Formula & Symmetry & Case & Method & Remark & Result & lab value \\
\hline
CaHfSe₆Y₂ & #14 & - & DFT-r2SCAN & - & magnetic moment per atom 0.00 μB/atom & - \\
Ir2SiO6 & P4222 & - & DFT-r2SCAN & - & mass density 8.50 g/cm3; energy relative to competing phases 303 meV per atom; crystal binding energy relative to isolated atoms 5.33 eV per atom; DOS at the Fermi level 0.27 per eV per atom & - \\
Li2NiMn3O8 & P4332 & - & r2SCAN+U & - & modulus of elasticity in shear 75 GPa; elastic modulus 190 GPa & - \\
Sc2Sn2O5 & P-1 & - & r2SCAN+rVV10 & - & volume 15.3 Å³ per atom & - \\
O₄ThV & #141 & - & DFT-r2SCAN & - & modulus of elasticity in shear 41 GPa; elastic modulus 113 GPa & - \\
MnRh₃Sb₄ & #55 & - & r2SCAN+rVV10 & - & maximum atomic magnetic moment μ_max 4.03 μ_B; magnetization 0.00 T; abs(P(E_F)) 0.00 %; E(lowest non-FM order) − E(FM) -6 meV per magnetic atom & - \\
TiMoC2 & P63/mmc & - & DFT-PBEsol & - & B_0 303 GPa & - \\
Sn₂TlV₉ & #165 & (101̄0) surface plane & DFT-r2SCAN & - & E_surf 1.90 J/m² & - \\
Cu₃O₄Sr & #223 & - & r2SCAN+U & - & maximum atomic magnetic moment μ_max 0.58 μ_B; magnetization 0.00 T; E(lowest non-FM order) − E(FM) -69.2 meV per magnetic atom & - \\
AuInTe₂ & #122 & - & r2SCAN+rVV10 & - & modulus of elasticity in shear 15.3 GPa; elastic modulus 41.9 GPa & - \\
Pd₂RuSnTe₆ & #6 & - & r2SCAN+rVV10 & - & magnetic moment per atom 0.00 μB/atom & - \\
B₄Mn₂W & #71 & - & DFT-r2SCAN & - & magnetic moment per atom 0.60 μB/atom & - \\
AgO₆PSc₂ & #2 & - & r2SCAN+rVV10 & - & magnetic moment per atom 0.00 μB/atom & - \\
LaGaO₃ (lanthanum gallium oxide) & #11 & - & DFT-r2SCAN & - & volume 14.7 Å³ per atom & LaGaO3 (Pnma): volume 11.74 Å³/atom (diffraction) \\
Co₂LaRu₂Y & #115 & - & DFT-PBEsol & - & volume 16.5 Å³ per atom & - \\
NiO₅Pd₂ & #2 & - & r2SCAN+U & - & magnetic moment per atom 0.00 μB/atom & - \\
AlCo₂Si₂ & #156 & (112̄0) surface plane, spin-paired calculation & DFT-r2SCAN & - & E_surf 1.93 J/m² & - \\
YFe3Co2 & P6/mmm & (11-21) surface & DFT-r2SCAN & - & E_surf 2.01 J/m² & - \\
CoNa₂NiO₄ & #74 & - & DFT-r2SCAN & the magnetic order is undecided & magnetic moment per atom 0.12 μB/atom & - \\
Cu₂O(SeO₃) (copper oxoselenite) & #76 & - & r2SCAN+U & - & maximum atomic magnetic moment μ_max 0.68 μ_B; magnetization 0.00 T; E(lowest non-FM order) − E(FM) -9 meV per magnetic atom & Cu2O(SeO3) (cubic chiral, P213): ordered moment 0.92 μB (for Cu, 20 K, neutron powder diffraction); Cu2O(SeO3) (P213): saturation moment per atom 0.1429 μB (single crystal, 2 K, SQUID magnetometry) \\
CoGa₂Mn₃ & #65 & - & DFT-r2SCAN & - & magnetic moment per atom 2.06 μB/atom & - \\
As₅Ge₂PtSc & #2 & - & r2SCAN+rVV10 & - & volume 21.7 Å³ per atom & - \\
Sc2TiSi & P42/n & - & DFT-r2SCAN & - & magnetic moment per atom 0.48 μB/atom & - \\
BaIn₂O₆Ru & #12 & - & DFT-r2SCAN & the magnetic order is undecided & magnetic moment per atom 0.20 μB/atom & - \\
CuGaO3 & P21/c & - & DFT-r2SCAN & - & magnetic moment per atom 0.00 μB/atom & - \\
CuS₄SbTi & #156 & - & r2SCAN+rVV10 & - & formation energy -0.76 eV per atom & - \\
AuCa₄Sb₃ & #122 & - & PET-MAD, harmonic, on a structure that the potential relaxed and DFT didn't & - & frequency of the softest zone-centre optic mode with a machine-learning interatomic potential (negative when imaginary) -14 cm^-1; highest zone-centre mode wavenumber from an ML force field neglecting LO/TO splitting 244 cm^-1; lowest cell-doubling zone-boundary phonon frequency (MLIP, imaginary modes shown as negative) -5 cm^-1; imaginary soft-mode frequency from an ML potential (most negative value, 0 if none) -14 cm^-1; highest phonon frequency from a machine-learned interatomic potential 244 cm^-1 & - \\
IrWSe5 & P-3 & - & r2SCAN+rVV10 & - & formation energy -0.36 eV per atom & - \\
Ca₃NbO₆ & #4 & - & DFT-r2SCAN & - & formation energy -3.00 eV per atom & - \\
Co₃CuNi₃ & #166 & - & DFT-r2SCAN & - & formation energy 0.02 eV per atom & - \\
H₇SrTa₂ & #109 & - & DFT-r2SCAN & - & modulus of elasticity in shear 60 GPa; elastic modulus 151 GPa & - \\
Al₄As₄CaCd₇S₈ & #160 & - & r2SCAN+rVV10 & - & modulus of elasticity in shear 20.4 GPa; elastic modulus 55.3 GPa & - \\